Computed values

With PET-OMAD-S (machine-learned potential), we obtain for Bi$_{5}$As$_{3}$ in No. 160 a volume of 29.6 Å³ per atom.

With PET-OMAD-S (machine-learned potential), we obtain for Au$_{2}$BiSn in No. 187 an elastic constant C44 of 18.81 GPa, a Poisson's ratio (Hill average) of 0.391, a longitudinal speed of sound in a polycrystal of 2.966 km/s, a transverse speed of sound in a polycrystal of 1.256 km/s and an elastic Debye temperature of 146.8 K.

With r²SCAN, we obtain for WZ AlAs a transverse speed of sound in a polycrystal of 3.446 km/s and an elastic Debye temperature of 401.6 K. When AlAs (F-43m) is measured, the Debye temperature is 416 K (single crystal).

With r²SCAN, we obtain for CoNi$_{3}$Si$_{8}$ in No. 65 (uniaxial [010] strain of +0.8%) a density of states within about 0.4 eV of the Fermi level of 0.157 states/eV per atom, an energy relative to the unstrained cell of 0.350 meV/atom and a uniaxial stress, positive in tension of 1.171 GPa.

Calculations on LuTaO$_{4}$ in No. 65 with WC yield a volume of 12.8 Å³ per atom. When LuTaO4 (P2/c) is measured, the volume is 11.92 Å³/atom (diffraction).

With r²SCAN, we obtain for HfZrO4 in Pc (+0.5% biaxial strain in the (010) plane) a longest distance from Zr to its first shell of neighbours of 2.273 Å and a strain normal to the (010) plane of -0.436 %.

With PBE, we obtain for Ba$_{2}$MnHgS$_{4}$ in No. 123 ([100], [001] shear strain component = +4.5%) a mean distance to the nearest neighbour of 2.582 Å, a shortest distance from Hg to its first shell of neighbours of 2.403 Å and a longest distance from Hg to its first shell of neighbours of 2.403 Å.

Calculations on TaWCN in No. 25 with PBE yield a lattice constant a of 2.870 Å, a lattice constant b of 2.946 Å, a lattice constant c of 5.095 Å, a density of 15.07 g/cm³ and a mean distance to the nearest neighbour of 2.221 Å.